1. CdZn3Te4 [P3m1], (0001) biaxial strain, ε = -2.4%: CHGNet 0.3.0 (machine-learned potential) volume 30.5 Å³/atom
2. Mo2Co21C6 [Fm-3m]: GGA-PBE volume 9.5 Å³/atom
3. TaMoN2 [P-3m1]: GGA-PBE volume 10.5 Å³/atom
4. Ca4Bi2O [I4/mmm], +3% strain applied along the [001] axis: GGA-PBEsol volume 26.3 Å³/atom
5. Pb2ZrHfO6 [Cm]: GGA-PBE volume 14.8 Å³/atom
6. BaSrHf2O6 [Cmmm], +0.75% uniaxial strain along [100]: GGA-PBEsol volume 14.1 Å³/atom
7. CoNiSi2 [Pmn21], (100) biaxial strain, ε = +1%: PET-OMat-S (machine-learned potential) volume 12.0 Å³/atom
8. Hg2ZnTe3 [C2], +0.5% strain applied along the [100] axis: PET-OMat-S+D3(BJ) (machine-learned potential) volume 28.9 Å³/atom
9. PbSe [F-43m]: r2SCAN+rVV10 volume 39.4 Å³/atom [experiment: PbSe (Fm-3m): volume 28.45 Å³/atom (120 K, diffraction)]
10. TiWCN [P3]: GGA-PBE volume 10.9 Å³/atom
11. YInGaN3 [C2/m], under an applied pressure of 3 GPa: MACE-MPA-0 (machine-learned potential) volume 12.5 Å³/atom
12. InNbO2 [R-3m]: PET-OMAD-S (machine-learned potential) volume 14.8 Å³/atom